InMnV [I4mm] was studied in GGA-PBEsol, where its volume equals 14.4 Å³ per atom.
Within PET-OMat-S (machine-learned potential), SnZnLi₂STe₃ [Cm] is found to have a bulk modulus of 30 GPa.
CdPb₄STe₄ [R3̄m] was studied in DFT-LDA, where its volume equals 29.3 Å³ per atom.
InGaAsBi [P3m1] (on the lattice of InGaPBi) was studied in HSE12s, where its lowest optical phonon at the zone centre (negative if imaginary) equals 32.13 cm⁻¹.
Sn₄PbMgSe₆ [P2/m] (+3.6% shear strain between [001] and [010]) was studied in GGA-PBEsol, where its energy relative to the unstrained cell equals 4.489 meV/atom and its shear stress equals 1.545 GPa.
Within HSE06+BSE, ScBi₂O₄F [C2/m] (on the lattice of Bi2TlO4F) is found to have a refractive index at 589 nm with excitons of 2.503.
AuYO₂ [R3̄m] was studied in r²SCAN (remark: without LO-TO splitting), where its highest zone-center phonon equals 658 cm⁻¹.
MoWNb [P3m1] was studied in r²SCAN, where its volume equals 16.4 Å³ per atom.
wurtzite SiGe [P63mc] (+2.4% shear strain between [11-20] and [0001]) was studied in PET-OMat-S (machine-learned potential) (remark: without LO-TO splitting), where its highest zone-center phonon equals 398 cm⁻¹. Experiment gives Si0.5Ge0.5 (diamond-type random alloy, Fd-3m) a highest zone-centre phonon of 490 cm⁻¹ (film, 300 K, Raman scattering).
Within r²SCAN, AcZn2VN4 [I-42m] (-1% uniaxial strain along [001]) is found to have a mean transverse strain of 0.296 %.
MgHfAu2 [Fm-3m] was studied in HSE, where its formation energy equals -0.57 eV per atom.
BaSrSn2Se4 [P2/m] was studied in GGA-PBEsol, where its shear modulus (Hill average) equals 25.23 GPa, its Young's modulus (Hill average) equals 64.42 GPa, its Poisson's ratio (Hill average) equals 0.277, its longitudinal speed of sound in a polycrystal equals 3.877 km/s and its transverse speed of sound in a polycrystal equals 2.155 km/s.
Within HSE, chalcopyrite-type zinc silicon phosphide (+2% biaxial strain in the (100) plane, other dimensions held) is found to have a calculated smallest direct gap of 2.168 eV. Measurements on unstrained ZnSiP2 (I-42d) find a smallest direct gap of 2.96 eV (298 K).
ZrTiAu [I4mm] was studied in DFT-LDA, where its volume equals 18.0 Å³ per atom.
Within mBJ, IrPbRbH₆ [P3m1] is found to have an electron effective mass of 0.89 electron masses.
3R-molybdenum disulphide [R3m] (-1.6% biaxial strain in the (0001) plane) was studied in rev-vdW-DF2, where its strain normal to the (0001) plane equals 1.012 %.
Within MACE-MPA-0 (machine-learned potential), magnesium germanium phosphide (MgGeP₂) [I4̄2d] is found to have a volume of 22.3 Å³ per atom.
Within GGA-PBEsol, iron dinitride (FeN₂) [Pnnm] (remark: without LO-TO splitting) is found to have a highest zone-center phonon of 1061 cm⁻¹.
Within HSE06+D3(BJ), VNbMgO₂F₈ [Cm] (remark: without LO-TO splitting) is found to have a highest zone-center phonon of 1178 cm⁻¹.
Nb₃ZrC₃ [R3m] (at 4.5 GPa) was studied in r²SCAN (remark: doubtful: the average over energy may be far from the value at the Fermi level itself, and can even change the other way), where its density of states within about 0.2 eV of the Fermi level equals 0.623 states/eV per atom.
Within r²SCAN, Hg₂NiRh [P4/mmm] (on the lattice of RhNiZn2) is found to have a density of states within about 0.2 eV of the Fermi level of 0.235 states/eV per atom, a mean Fermi velocity of 7.549 10⁵ m/s and a largest spin moment on one atom of 0.000 μB.
Within r2SCAN+D3(BJ)-ATM, BiLa₆AsO₁₂ [R3̄] is found to have a volume of 17.2 Å³ per atom.
Mg2HgZn5Se8 [P3m1] (on the lattice of Mg2HgZn5S8) was studied in GW (G₀W₀@PBEsol), where its calculated band gap equals 1.80 eV.
barium orthostannate (Ba₂SnO₄) [Pbam] was studied in HSE (remark: doubtful: it includes the strain energy of another functional's geometry), where its formation energy equals -2.26 eV per atom.
TiO2-II [Pbcn] (-0.5% biaxial strain in the (001) plane) was studied in GGA-PBEsol, where its volume equals 10.1 Å³ per atom. Experiment gives unstrained TiO2 (P42/mnm) a volume of 10.41 Å³/atom (diffraction).
NiPdSi [P4₂/mmc] was studied in GAM, where its density of states within about 0.2 eV of the Fermi level equals 0.577 states/eV per atom, its shear modulus (Hill average) equals 41.91 GPa, its Young's modulus (Hill average) equals 115.8 GPa, its elastic constant C11 equals 220.4 GPa, its elastic constant C12 equals 109.7 GPa and its elastic constant C13 equals 152.0 GPa.
CaSrNCl [P6̄m2] was studied in GW (G₀W₀@r2SCAN), where its calculated band gap equals 3.64 eV.
Within GGA-PBEsol, InNi₂Mg [P4/mmm] is found to have a lowest optical phonon at the zone centre (negative if imaginary) of 91.97 cm⁻¹, a resistivity from phonons at 300 K (in the basal plane) of 8.005 μΩ cm, a resistivity from phonons at 300 K (along c) of 6.694 μΩ cm, an electron-phonon coupling constant λ of 0.240 and an electrons' mean free path at 300 K of 13.42 nm.
Within r²SCAN, PdSrO₃ [P6₃22] is found to have a hole mass (harmonic mean over directions) of 2.617 m_e.
Zn₂Mn₆CN [Fm3̄m] was studied in HISS, where its density of states within about 0.4 eV of the Fermi level equals 0.124 states/eV per atom, its spin polarisation near the Fermi level equals 42.59 % and its largest spin moment on one atom equals 3.852 μB.
Within optB86b-vdW, zinc blende ZnO (-0.8% uniaxial strain along [110]) (remark: without LO-TO splitting) is found to have a highest zone-center phonon of 384 cm⁻¹. Experiment gives unstrained ZnO (P63mc) a highest zone-centre phonon of 551.7 cm⁻¹ (single crystal, 10 K, inelastic neutron scattering).
ordered Hf₀.₅Ti₀.₅Zn [P4mm] was studied in PET-MAD-S 1.6 (machine-learned potential), where its elastic constant C44 equals 78.06 GPa, its Poisson's ratio (Hill average) equals 0.269, its longitudinal speed of sound in a polycrystal equals 4.326 km/s, its transverse speed of sound in a polycrystal equals 2.434 km/s and its elastic Debye temperature equals 314.7 K.